DFT results

Compound & Symmetry & Case & Functional & Remark & Highest zone-center phonon [cm-1] & experiment \\
\hline
trigonal IrPt$_{2}$ & P$\bar{3}$m1 & - & PET-OMAD-S (machine-learned potential) & without LO-TO splitting & 169 & - \\
tetragonal Fe$_{2}$PtPd & P4/mmm & (001) biaxial strain, ε$_{∥}$ = +2.4%, ε$_{⊥}$ = 0 & hybrid DFT (HSE06) & without LO-TO splitting & 210 & - \\
tetragonal ordered Mo$_{0.5}$W$_{1.5}$Nb & P4/mmm & - & HISS & without LO-TO splitting & 285 & - \\
tetragonal MoPt$_{2}$Au & P4/mmm & at the lattice parameters of MoPt$_{2}$Cu & HSE12s & without LO-TO splitting & 277 & - \\
InAl3Se4 & P63mc & on the lattice of InAl3Te4 & HSE06+D3(BJ) & without LO-TO splitting & 430 & - \\
tetragonal ordered Ta$_{0.6}$Nb$_{0.4}$ & I4/mmm & - & DFT-PBEsol & without LO-TO splitting & 196 & - \\
α-quartz germanium(IV) oxide & P3$_{1}$21 & - & hybrid DFT (HSE06) & without LO-TO splitting & 971 & highest zone-centre phonon = 960 cm⁻¹ (Raman) \\
trigonal Mg$_{2}$ZrN$_{2}$ & P$\bar{3}$m1 & - & DFT-PBEsol & without LO-TO splitting & 482 & - \\